According to LDA, ThCr2Si2-type YIr2Si2 (at 3 GPa) has an average DOS within approximately ±0.2 eV of the Fermi level of 0.339 states/eV per atom. According to PBEsol, La3InC (Pm-3m) has a crystal density of 6.547 g/cc, a nearest-neighbor distance averaged over all atoms of 2.797 Å, a unit cell dimension a of 5.166 Å and a mean bond length between the La site and its 2 nearest neighbours of 2.583 Å. In the lab, it shows a = 5.2 Å (powder X-ray diffraction). According to rev-vdW-DF2, GaBNSb (P3m1) (remark: doubtful) has an average electron speed at the Fermi level of 8.482 10⁵ m/s. According to HSE06@PBE, MgCdSSe (P3m1) (-2.4% biaxial strain in the (10-10) plane) has a calculated band gap Eg of 2.2 eV.